DFT results

## VAlO3 in Pnma
DFT (r2SCAN) results
net magnetic moment: 0.40 μB/atom

## Re3Mn3In2C2 in P-4m2
DFT (PBE) results
remark: not the ground state
net magnetic moment: 0.65 μB/atom

## Au3Fe in C2/m
PW91 results
net magnetic moment: 0.77 μB/atom
experimental value: Au3Fe (alloy, Fm-3m): saturation moment per atom = 0.725 μB

## Ba2VOsO6 in P-3m1
PBE+U results
net magnetic moment: 0.08 μB/atom

## Mn2NBr in P3m1, keeping the Co2NBr lattice
AM05 results
net magnetic moment: 0.67 μB/atom

## Co2RhNi in Cmmm
DFT (PBEsol) results
net magnetic moment: 1.11 μB/atom

## PdCo5 in P-6m2
revPBE results
net magnetic moment: 1.46 μB/atom

## Sr2EuAu8Sn3 in Pnnm
PBE+U results
net magnetic moment: 0.50 μB/atom

## MnHfO3 in R3c
DFT (PBEsol) results
remark: not the ground state
net magnetic moment: 1.00 μB/atom

## Hf4MnSb in P4/mcc
DFT (PBE) results
net magnetic moment: 0.00 μB/atom

## FeNiGe2 in Pmc2_1
DFT (PBE) results
net magnetic moment: 0.26 μB/atom

## CrHfCN in P4/mmm
WC results
net magnetic moment: 0.56 μB/atom

## Ir4CoCu4Al7 in Cmm2
DFT-LDA results
net magnetic moment: 0.12 μB/atom

## NiClI, two-dimensional structure, biaxial in-plane strain ε = -0.5%
HSE03 results
net magnetic moment: 0.67 μB/atom

## CdPb3Cu2O6 in P4mm, keeping the CdSn3Cu2O6 lattice
DFT (r2SCAN) results
net magnetic moment: 0.03 μB/atom

## MnPtGe in P42/mmc
revTPSS results
net magnetic moment: 1.41 μB/atom
experimental value: MnPtGe (P-62c): saturation moment per atom = 1.1 μB (powder, 1.8 K, SQUID magnetometry)